[HSE06@PBE] In2SeS (P3m1, #156), nanosheet, 2-layer-thick film: computed band gap = 1.9 eV
[PW91] ScInN2(11-20) slab (P3m1, #156), 3.5 Å thick film: computed band gap = 1.5 eV
[HSE06] trigonal Te (P3121): computed band gap = 0.6 eV [experiment: band gap 0.33 eV]
[HSE06@PBE] SnPbO2 (P4/nmm, #129), nanosheet, 1 ML: computed band gap = 3.4 eV
[PBEsol] PtNiSi2, slab cut parallel to the (110) plane, ≈9-Å-thick layer: computed band gap = 0.0 eV
[HSE06] NaLiBaSrH6 (I-4m2, #119): computed band gap = 2.9 eV
[HSE06] α-PbF2 (Pnma): computed band gap = 5.7 eV [experiment: PbF2 (phase not stated): band gap 5.8 eV (300 K)]
[HSE06@PBE] MgBe3O4 (P3m1), (11-20) surface, 4.3 Å film: computed band gap = 5.3 eV